Simulation summary

crystal; symmetry; case; functional; remark; result; expt.
GeBiSbS4; R3m; +2% biaxial strain in the (0001) plane; DFT-LDA; -; cell volume per atom 22.6 Å³/atom; -
YZn5; No. 191; -; rSCAN; -; N(E) within ~0.2 eV of EF 0.283 states/eV per atom; -
cubic SrTiO3; Pm-3m; -1% biaxial strain in the (001) plane; HSE06 hybrid DFT; -; calculated minimum direct band gap 3.649 eV; unstrained SrTiO3 (cubic perovskite, Pm-3m): smallest direct gap = 3.77 eV (single crystal, 300 K, spectroscopic ellipsometry)
Al6P3As2Sb; C2; +2.4% shear strain between [010] and [001]; GFN1-xTB (tight binding); -; "energy difference ΔE with respect to the unstrained lattice 1.654 meV per atom; shear stress component 1.008 GPa"; -
zinc silicon nitride; No. 160; -; DFT (PBEsol); -; mh* (harmonic average over directions) 0.582 m0; -
BeMn2S2Se; No. 156; -; MACE-MPA-0 (machine-learned potential); not the ground state; lowest zone-center optical phonon frequency (negative if imaginary) 35.34 cm⁻¹; -
SnGeSi4; No. 156; -1.5% uniaxial strain along [1-100]; DFT-LDA; -; cell volume per atom 21.7 Å³/atom; -
CrTiCAs; R3m; -; SevenNet-l3i5 (machine-learned potential); -; cell volume per atom 12.2 Å³/atom; -